Calculated properties

When a neutral aluminum vacancy defect (site 1 of 2) in HgAl₂SeTe₃ in No. 1 (35-atom supercell, referenced to the pure elements) is calculated with DFT-PBEsol, the energy of formation is 2.71 eV. When a substitutional zirconium impurity at the hafnium site in HfRu₂FeC in No. 10 (1 in every 6 substituted) is calculated with DFT-PBEsol, the substitution energy E_sub is 0.13 eV. We ran TPSS on Nb₂Pt₂S₇Br in No. 156 (middle dopant pair) (remark: doubtful: it includes the strain energy of another functional's geometry) and found that its pairwise interaction energy ΔE_int (positive = repulsive) is 0.995 eV. We ran DFT-PBEsol on a neutral silver-on-aluminum antisite defect in Ag₄Al₃ in No. 146 (Ag-rich environment, 28 atoms per supercell) and found that its energy of formation is -0.44 eV. When a neutral niobium vacancy defect in Nb₂CrPt₉ in No. 123 (24-atom host supercell) is calculated with DFT-r2SCAN, the mean radial displacement of the defect's first coordination shell (positive outward) is -0.013 Å and the max. displacement of host atoms is 0.152 Å. When the (100) surface of La3Zn2Ga in Cmmm (5.2 Å film) is calculated with DFT-r2SCAN, the D(E) averaged from about 0.2 eV below to about 0.2 eV above EF is 0.930 states/eV per atom. When the (0 1 0) MgGeN₂ surface in No. 14 (thickness t = 9.8 Å) is calculated with r2SCAN-L, the calculated minimum direct energy gap is 2.351 eV. Experimentally, MgGeN2 (Pna21) has a band gap of 4.28 eV (film, optical transmittance). We ran HSE12 on a neutral P interstitial in Ga4Al4N7P in Cm (32-atom cell) and found that its calculated largest eigenvalue gap in the neighborhood of the Fermi level is 0.507 eV and its calculated energy of the lowest unoccupied state relative to the highest occupied state is 0.000 eV. When the (1 0 0) Np₂Pd₂In surface in No. 127 (thickness t = 7.5 Å) is calculated with DFT (LDA) (remark: not the ground state), the total magnetic moment per atom is 1.60 μB/atom. When La₅TaNbO₁₂ in No. 5 is calculated with MACE-MPA-0 (machine-learned potential), the volume per atom is 15.8 A^3/atom. We ran rev-vdW-DF2 on the (110) surface of Sc4Pd5Ag in P4/mmm (9.3 Å film) (remark: doubtful) and found that its D(E) averaged from about 0.2 eV below to about 0.2 eV above EF is 0.545 states/eV per atom. When a substitutional lead impurity at the indium site in Mg₇In in No. 225 (1 in every 8 substituted) is calculated with DFT (LDA) (remark: doubtful: it includes the strain energy of another functional's geometry), the substitution energy E_sub is 0.08 eV. We ran HSE06+D3(BJ) on a substitutional phosphorus impurity at the sulfur site in HfTaS₂Se₂ in No. 12 (1 in every 12 substituted) and found that its substitution energy E_sub is 1.60 eV. We ran DFT-HSE06 on the (010) surface of Fe2Co2Al7 in C2/m (11.1 Å film) and found that its total magnetic moment per atom is 0.64 μB/atom. We ran DFT-r2SCAN on the (010) surface of BaGaTaO5 in C2/c (9.4 Å film) and found that its specific surface energy is 2.17 J m-2. When a substitutional cobalt impurity at the bismuth site in rhombohedral double perovskite Ba₂BiTaO₆ (1 in every 4 substituted) is calculated with DFT-r2SCAN, the unit-cell edge length a is 5.993 Å, the cell parameter along the c axis is 14.60 Å, the mean distance between the dopant and its 6 nearest neighbours is 2.209 Å and the volume change per atom is -4.074 %. When the (112̄0) KTlAu₂Te₂ surface in No. 164 (thickness t = 4.7 Å) is calculated with DFT-PBEsol, the specific surface energy is 0.22 J m-2. When the (1 0 1) Ta₅RhPt₄ surface in No. 123 (thickness t = 11.1 Å) is calculated with EV93, the electron work function is 4.04 eV. We ran DFT (LDA) on a substitutional lithium impurity at the silver site in Pd₅Au₄Ag₂ in No. 2 (1 in every 6 substituted) and found that its D(E) averaged from about 0.4 eV below to about 0.4 eV above EF is 0.659 states/eV per atom. We ran DFT-PBEsol on the (0 1 0) Cs₂PbSbH surface in No. 11 (thickness t = 11.6 Å) and found that its IP is 2.74 eV. We ran DFT-PBEsol on hexagonal Laves phase Be₂W and found that its D(E) averaged from about 0.4 eV below to about 0.4 eV above EF is 0.246 states/eV per atom. When a neutral Ge vacancy (site 2 of 3) in ZrNi6Ge6 in P-31m (39-atom cell) is calculated with PBEsol+DMFT, the largest lasting magnetic moment of any d shell in the paramagnetic regime is 0.075 μB and the max. instantaneous d moment is 0.991 μB. When a neutral germanium vacancy defect in Yb₂SnGe₂ in No. 127 (30-atom host supercell) is calculated with DFT-HSE06 (remark: doubtful), the D(E) averaged from about 0.4 eV below to about 0.4 eV above EF is 0.353 states/eV per atom. We ran EAM (force field) on Fe₂Ni₅ in No. 12 and found that its softest optical mode frequency at q = 0 (negative if unstable) is 158.2 cm⁻¹.